double perovskite Ba$_2$ZnMoO$_6$; DFT (PBEsol) (remark: without LO-TO splitting); highest-frequency Γ mode without LO–TO splitting 777 1/cm; vs measured: highest zone-centre phonon = 785 cm⁻¹ (powder, Raman)
rock-salt hafnium(IV) carbide (Fm-3m, No. 225), at a pressure of 4 GPa; DFT (PBE) (remark: without LO-TO splitting); highest-frequency Γ mode without LO–TO splitting 441 1/cm
CaCu5-type YCu5 (P6/mmm); PET-OMAD-S (machine-learned potential) (remark: without LO-TO splitting); highest-frequency Γ mode without LO–TO splitting 272 1/cm
PbMgSe$_2$ (R-3m, No. 166); DFT (PBEsol) (remark: without LO-TO splitting); highest-frequency Γ mode without LO–TO splitting 221 1/cm
BaAgSb (P63/mmc); DFT (PBEsol) (remark: without LO-TO splitting); highest-frequency Γ mode without LO–TO splitting 150 1/cm
Ga2CS (P63/mmc); r2SCAN meta-GGA (remark: without LO-TO splitting); highest-frequency Γ mode without LO–TO splitting 500 1/cm
galena (lead monosulfide), (111) biaxial strain, ε = +1.5%; DFT (PBEsol) (remark: without LO-TO splitting); highest-frequency Γ mode without LO–TO splitting 74 1/cm; vs measured: unstrained PbS (Fm-3m): highest zone-centre phonon = 65.04 cm⁻¹ (300 K, zone-centre TO phonon)
AlSb (F-43m); DFT (PBEsol) (remark: without LO-TO splitting); highest-frequency Γ mode without LO–TO splitting 312 1/cm; vs measured: highest zone-centre phonon = 319 cm⁻¹ (infrared reststrahlen reflectivity)